Within MS-B86bl, Ag1 Ga2 Mn1 [#123] is found to have a net magnetization of 0.59 μB per atom.
Within r2SCAN+D3(BJ), C$_{12}$H$_{10}$N$_2$Te$_2$ [#1] is found to have a volume per atom of 11.7 A^3/atom.
Sr3Ga [P4/mmm] was studied in DFT-HSE06, where its volume per atom equals 42.4 A^3/atom.
Al1 Co4 Ge1 Mn2 [#123] was studied in DFT (LDA), where its electronic DOS in a window of about ±0.2 eV centered on the Fermi energy equals 0.419 states/eV per atom, its spin polarisation in the vicinity of the Fermi level equals 93.62 % and its largest on-site spin moment equals 2.726 μB.
NaCl-type GaSb was studied in LDA (VWN), where its electronic DOS in a window of about ±0.2 eV centered on the Fermi energy equals 0.564 states/eV per atom and its mean magnitude of the group velocity on the Fermi surface equals 11.48 10⁵ m/s.
Within mBEEF, W2NiPt [I4/mmm] (remark: doubtful: it includes the strain energy of another functional's geometry) is found to have a ΔH$_f$ of -0.07 eV atom⁻¹.
Ba1 Co1 O8 S1 Se1 [#8] (parallel spin alignment) was studied in PBE0, where its net magnetization equals 0.25 μB per atom.
Within N12, Mn1 Nb1 Sb1 [#129] is found to have a volume per atom of 16.6 A^3/atom.
Re1 S6 Se2 Ta3 [#44] (under biaxial strain of +3% in the (010) plane) was studied in HISS, where its electronic DOS in a window of about ±0.4 eV centered on the Fermi energy equals 0.292 states/eV per atom.
MAX-phase V$_2$GaC (+1% [1$\bar{1}$00] uniaxial strain) was studied in DFT-PBEsol, where its volume per atom equals 11.7 A^3/atom.
Ca3 Ge1 O5 [#215] (in the Sr$_3$GeO$_5$ lattice) was studied in DFT-PBEsol, where its calculated energy band gap equals 2.19 eV.
L12 Mn3Ge [Pm-3m] (+1.6% biaxial strain in the (111) plane, other dimensions held) was studied in WC, where its electronic DOS in a window of about ±0.2 eV centered on the Fermi energy equals 1.157 states/eV per atom, its mean magnitude of the group velocity on the Fermi surface equals 1.381 10⁵ m/s, its spin polarisation in the vicinity of the Fermi level equals -58.22 % and its largest on-site spin moment equals 2.410 μB. When unstrained Mn3Ge (Pm-3m) is measured, the ordered moment is 0.87 μB (powder, for Mn, saturation magnetisation per Mn).
Within DFT-r2SCAN, YPtAlGe [Cmcm] (-1.5% biaxial strain in the (001) plane) is found to have an a-axis length of 3.982 Å, a b lattice parameter of 17.90 Å, a c-axis length of 4.300 Å, a mass per unit volume of 8.311 g/cc, a mean nearest-neighbour (NN) spacing of 2.619 Å and a minimum distance from Ge to its nearest neighbors of 2.428 Å.
ZrGe3 [Cmcm] was studied in DFT-PBEsol, where its lowest zone-centre optic mode frequency (negative when imaginary) equals 46.97 cm⁻¹.
Within DFT-r2SCAN, Cu1 Ni1 Pd1 Si3 Y3 [#174] (under biaxial strain of -2.4% in the (0001) plane) is found to have a strain perpendicular to the (0001) plane of 2.320 %.
O6 Pd3 Zn1 [#65] (-0.5% [010] uniaxial strain) was studied in DFT-HSE06, where its calculated smallest direct gap equals 1.190 eV, its median optical excitation energy equals 4.700 eV, its elastic strain energy equals 0.262 meV atom⁻¹ and its uniaxial normal stress (compression negative) equals -1.397 GPa.
Se1 Te1 Zr1 [#24] was studied in DFT-HSE06, where its longest Se bond length in the first coordination shell equals 2.529 Å.
Ge1 Mo1 N4 Na2 [#82] was studied in DFT-r2SCAN, where its m$_h$* (harmonic average over directions) equals 1.963 m_e, its G$_{Hill}$ equals 42.59 GPa, its Hill-averaged Young's modulus equals 108.7 GPa, its elastic stiffness coefficient c$_{11}$ equals 147.1 GPa and its elastic stiffness coefficient c$_{12}$ equals 37.28 GPa.
As1 Cs1 P2 Zn4 [#123] was studied in AM05 (remark: doubtful: it includes the strain energy of another functional's geometry), where its ΔH$_f$ equals -0.27 eV atom⁻¹.
FeMg6Ge2 [P-62m] (-1.5% biaxial strain in the (11-20) plane) was studied in DFT-r2SCAN, where its volume per atom equals 18.3 A^3/atom.
Within DFT-r2SCAN, Ni1 Pt2 Zr3 [#11] is found to have a volume per atom of 18.3 A^3/atom.
CdLaCuAsP [Cm] was studied in PET-OMAD-S (machine-learned potential), where its lowest zone-centre optic mode frequency (negative when imaginary) equals 40.18 cm⁻¹.
Au5 Bi1 In4 [#156] was studied in r2SCAN+SOC, where its electronic DOS in a window of about ±0.2 eV centered on the Fermi energy equals 0.370 states/eV per atom.
Within SCAN, Ag8 Ni1 [#139] (under +4.5% shear between [001] and [100]) is found to have an electronic DOS in a window of about ±0.2 eV centered on the Fermi energy of 0.320 states/eV per atom.
Ni1 Sn3 Sr1 [#107] was studied in DFT-HSE06, where its calculated energy band gap equals 0.00 eV. Experiment gives Ni1 Sn3 Sr1 (I4mm) a band gap of 0 eV (a metal, no gap).
Within DFT-HSE06, Pb1 Rb1 Te2 [#140] is found to have a calculated energy band gap of 0.00 eV.
Within DFT-r2SCAN, CoRuAs [F-43m] is found to have an elastic stiffness coefficient c$_{12}$ of 152.2 GPa, an elastic stiffness coefficient c$_{44}$ of 35.09 GPa, a largest on-site spin moment of 0.617 μB, an aggregate shear-wave velocity V$_S$ of 2.246 km s⁻¹ and a Debye temperature Θ$_D$ from the average sound velocity of 312.2 K.
Within DFT-HSE06, SiSn [F-43m] (+0.75% biaxial strain in the (111) plane) is found to have a calculated smallest direct gap of 1.274 eV, a m$_h$* (harmonic average over directions) of 0.133 m_e, an elastic strain energy of 1.393 meV atom⁻¹ and a mean biaxial stress (tension positive) of 1.125 GPa.
Within DFT-r2SCAN, Cd1 Pb1 S6 Sn4 [#10] (external pressure of 2 GPa) is found to have an a-axis length of 7.062 Å, a b lattice parameter of 4.058 Å, a c-axis length of 9.846 Å, a mass per unit volume of 5.808 g/cc, a mean nearest-neighbour (NN) spacing of 2.804 Å and a minimum distance from S to its nearest neighbors of 2.753 Å.
Within MACE-MPA-0 (machine-learned potential), Cd2 Pb2 Se5 Sn1 [#2] (50% unlike-species pairs, P$\bar{1}$ ordering) is found to have a volume per atom of 27.0 A^3/atom.
Ca2 S2 Se2 Ti1 [#139] was studied in PET-OMat-S (machine-learned potential) (remark: without LO-TO splitting), where its highest optical phonon frequency at Γ equals 371 cm⁻¹.
La2Ir4GaPb3 [P-4m2] was studied in DFT-PBEsol, where its calculated energy band gap equals 0.00 eV.